Formula, Symmetry, Case, Theory, Remark, Result, measured
RhSmP, "I41md, No. 109", -, hybrid DFT (HSE06), -, magnetization M 1.71 μ_B/atom, -
chalcopyrite cadmium silicon phosphide, -, biaxially strained by +1.5% in the (001) plane, DFT (r2SCAN), -, calculated bandgap 1.47 eV, unstrained CdSiP2 (I-42d): band gap = 2.2 eV
CoFe3, "Immm, No. 71", biaxially strained by +1.5% in the (010) plane, DFT (r2SCAN), -, density of states N(E) averaged over approximately EF ± 0.2 eV 0.382 states/eV per atom; mean carrier speed at the Fermi energy 5.170 10⁵ m/s; DOS spin polarization near EF -32.54 %; highest spin moment of any atom 2.886 μ_B; E_strain 5.392 meV per atom; average in-plane stress (σxx + σyy)/2 (tensile > 0) 5.018 GPa, -
CuBSi4N4, "P-43m, No. 215", -, DFT-PBEsol, -, calculated minimum vertical band gap 0.695 eV, -
CrNb3C3, "R3m, No. 160", "(0001) biaxial strain, ε∥ = +1.5%, ε⊥ = 0", DFT (r2SCAN), -, mean nearest-neighbour distance 2.158 Å; shortest bond length from Nb to its first coordination sphere 2.187 Å; longest Nb–neighbour distance in the first coordination sphere 2.278 Å, -
Ge2PbC2, Ima2, -, DFT (r2SCAN), -, density of states N(E) averaged over approximately EF ± 0.2 eV 0.326 states/eV per atom, -
RuMnCaGe2, "I-4m2, No. 119", magnetic ordering: UUD, DFT (r2SCAN), -, density of states N(E) averaged over approximately EF ± 0.4 eV 0.527 states/eV per atom; DOS spin polarization near EF -2.91 %; highest spin moment of any atom 3.197 μ_B; relative total energy (ferromagnetic start = 0) 158.5 meV per Mn atom, -
CsHgScCl6, P312, -, PET-OMat-S (machine-learned potential), -, bulk modulus B0 14 GPa, -
rutile vanadium dioxide, "P42/mnm, No. 136", +4.5% [001]/[100] shear strain, DFT (r2SCAN), -, density of states N(E) averaged over approximately EF ± 0.2 eV 0.459 states/eV per atom; DOS spin polarization near EF 100 %; highest spin moment of any atom 0.952 μ_B; E_strain 8.063 meV per atom; shear stress 5.805 GPa, -
NpOs2, Fd-3m, -, DFT (LDA), -, density of states N(E) averaged over approximately EF ± 0.2 eV 1.705 states/eV per atom; isotropic shear modulus μ (Hill approximation) 38.05 GPa; E_Hill 108.9 GPa; highest spin moment of any atom 2.750 μ_B; ν_VRH 0.431; longitudinal acoustic velocity (polycrystalline average) 3.928 km s⁻¹, "ordered moment = 0.4 μB (polycrystal, for Np, Mössbauer hyperfine field)"
tantalum(V) nitride (Ta3N5), "Cmcm, No. 63", +6.75% [001]/[010] shear strain, SCAN+rVV10, -, calculated bandgap 1.50 eV, -
Zn2MgO3, "I-4m2, No. 119", biaxially strained by +1% in the (110) plane, rigid-ion Morse (force field), -, cell volume per atom 11.8 Å³ per atom, -
CaRb2Br4, "I4/mmm, No. 139", -, evGW@r2SCAN, -, calculated bandgap 7.49 eV, -
Al2AgCuS3Te, "Cm, No. 8", -, MS2, doubtful, directionally averaged hole effective mass (harmonic mean) 0.649 mₑ, -
arsenic pentaselenide (As2Se5), "C2/m, No. 12", at the lattice parameters of As2Te5, TM, -, density of states N(E) averaged over approximately EF ± 0.2 eV 0.322 states/eV per atom, -
CuC4N6, P42/mnm, -, DFT (LDA), doubtful: it includes the strain energy of another functional's geometry, enthalpy of formation 0.38 eV/atom, -
Ca3GeO5, "P-43m, No. 215", -, hybrid DFT (HSE06), -, cell volume per atom 14.4 Å³ per atom, -
Mg2SbAs3, "Cmc21, No. 36", -, DFT-PBEsol, without LO-TO splitting, highest optical phonon frequency at Γ 283 cm^-1, -
Au2NiPd3, "P4/mmm, No. 123", without spin polarization, WC, -, calculated bandgap 0.00 eV, -
Hf3AlP, Cmcm, -, PET-OMat-S (machine-learned potential), -, isotropic shear modulus μ (Hill approximation) 47.25 GPa; E_Hill 125.3 GPa; ν_VRH 0.326; longitudinal acoustic velocity (polycrystalline average) 4.291 km s⁻¹; polycrystalline shear wave velocity 2.181 km s⁻¹; Debye characteristic temperature from elastic data 268.8 K, -
PdTe5, "Cmmm, No. 65", -, MACE-MPA-0 (machine-learned potential), -, cell volume per atom 30.6 Å³ per atom, -
moganite (SiO2), C2/c, "+1.6% biaxial strain in the (010) plane, other dimensions held", HSE06+BSE, -, binding energy E_bind of the lowest momentum-direct exciton 1.159 eV; refractive index at λ = 589 nm from the Bethe–Salpeter equation 1.590, "unstrained SiO2 (quartz, P3121): refractive index = 1.553 (at 589.3 nm, 293 K); unstrained SiO2 (α-quartz, P3121): exciton binding energy = 0.6 eV (single crystal, approximate, absorption edge minus first exciton peak)"
Hg3SnSe4, "I-42m, No. 121", -, MACE-MPA-0 (machine-learned potential), without LO-TO splitting, highest optical phonon frequency at Γ 130 cm^-1, -
Cu3Pt, "Pm-3m, No. 221", biaxially strained by -1% in the (110) plane, DFT-PBEsol, -, cell volume per atom 12.2 Å³ per atom, -
BaCaGeS4, P21/m, -1% uniaxial strain along [100], DFT-PBEsol, -, calculated bandgap 2.24 eV, -
K2TeI2Br2, "Pmmn, No. 59", -, WC, -, effective mass of electrons 0.57 mₑ, -
Ti5MoSi2, P-4m2, -, DFT (LDA), doubtful: it includes the strain energy of another functional's geometry, enthalpy of formation -0.53 eV/atom, -
C6H14O5, "C2, No. 5", at 1.5 GPa, r2SCAN+rVV10, -, directionally averaged hole effective mass (harmonic mean) 2.104 mₑ, -
SnCa6SiNF, "F-43m, No. 216", -, hybrid DFT (HSE06), -, cell volume per atom 22.7 Å³ per atom, -
CoMnGe, "P63/mmc, No. 194", uniaxially strained by -2.25% along [11-20], hybrid DFT (HSE06), -, density of states N(E) averaged over approximately EF ± 0.2 eV 0.282 states/eV per atom; DOS spin polarization near EF -17.41 %; highest spin moment of any atom 3.949 μ_B, "CoMnGe (hexagonal Ni2In-type, P63/mmc): ordered moment = 2.4 μB (for Mn, NMR)"
gallium niobate (GaNbO4), "C2/m, No. 12", uniaxially strained by +0.75% along [100], DFT (LDA), -, effective mass of electrons 1.78 mₑ, -
Cu5NiMn4, "P3m1, No. 156", -, DFT-PBEsol, not the ground state; doubtful, calculated bandgap 0.00 eV, -